First-principles data

- AlRe2 (I4/mmm): r2SCAN mean atomic volume 14.2 Å^3/atom
- cristobalite-type phosphorus oxynitride (I212121): r2SCAN mean atomic volume 12.4 Å^3/atom
- bismuth dioxide (BiO2) (C2/c): r2SCAN+rVV10 mean atomic volume 14.0 Å^3/atom; vs measured: volume = 13.98 Å³/atom (diffraction)
- InTlCs4Sb4 (Pnma): r2SCAN+rVV10 mean atomic volume 44.3 Å^3/atom
- Sc6SiS5 (C2/m): r2SCAN mean atomic volume 18.2 Å^3/atom
- CdCu2SiTe2Se2 (Fmm2): r2SCAN+rVV10 mean atomic volume 24.8 Å^3/atom
- Ru8Re12Sc9N6 (P312): r2SCAN mean atomic volume 13.9 Å^3/atom
- Zn2BeNb4Ti (I4/mcm): PBEsol mean atomic volume 15.3 Å^3/atom
- Ti2Nb7Ag3Cd4 (P4/mmm): r2SCAN mean atomic volume 18.3 Å^3/atom
- Zn2NiTi (Fm-3m): r2SCAN mean atomic volume 13.1 Å^3/atom
- Rb2GaAlSn4 (Cc): r2SCAN mean atomic volume 30.8 Å^3/atom
- GeBPN4 (I212121): r2SCAN mean atomic volume 8.7 Å^3/atom
- AlIn3Cd2Ge2P8 (P-4): HSE06 mean atomic volume 23.4 Å^3/atom
- Cu4InSn (F-43m): r2SCAN mean atomic volume 15.0 Å^3/atom
- Ag3CuMg4Sb4 (I-4m2): r2SCAN mean atomic volume 21.7 Å^3/atom
- Ti2Lu2La3KO12 (Pn-3): PBE0 mean atomic volume 13.4 Å^3/atom